DFT results

* V2Zn2FeO8 (Cmce): PBE+U largest spin moment on one atom 3.730 μB
* NiPtCoFe (Pmmm): LAK density of states within about 0.2 eV of the Fermi level 0.416 states/eV per atom, mean Fermi velocity 5.077 10⁵ m/s, spin polarisation near the Fermi level -36.56 %, largest spin moment on one atom 3.209 μB
* hcp Ru (P63/mmc), +2.25% biaxial strain in the (0001) plane, other dimensions held: GFN1-xTB (tight binding) lowest optical phonon at the zone centre (negative if imaginary) 146.1 cm⁻¹
* ordered Si0.5Ge0.5 (P3m1): DFT-LDA calculated band gap 0.4 eV; vs experiment: Si0.5Ge0.5 (alloy, amorphous): optical gap 1.43 eV (film, hydrogenated a-Si,Ge:H, about 50 at.% Ge, magnetron sputtered, Tauc plot)
* ZrNF (F-43m), -0.5% strain applied along the [001] axis: GGA-PBEsol density 6.048 g/cm³, mean distance to the nearest neighbour 2.229 Å, shortest distance from F to its first shell of neighbours 2.229 Å, longest distance from F to its first shell of neighbours 2.229 Å, mean transverse strain 0.096 %
* rhombohedral Bi2Se3 (R-3m): r²SCAN+rVV10 (remark: without LO-TO splitting) highest zone-center phonon 183 cm⁻¹; vs experiment: highest zone-centre phonon 172 cm⁻¹ (rhombohedral alpha, single crystal, Raman spectroscopy)
* HgMgH3F (Amm2): HSE06+D3(BJ) calculated smallest direct gap 1.612 eV
* VTiHf2N4 (P4mm), -3.6% strain applied along the [100] axis: DFT-LDA density of states within about 0.2 eV of the Fermi level 0.506 states/eV per atom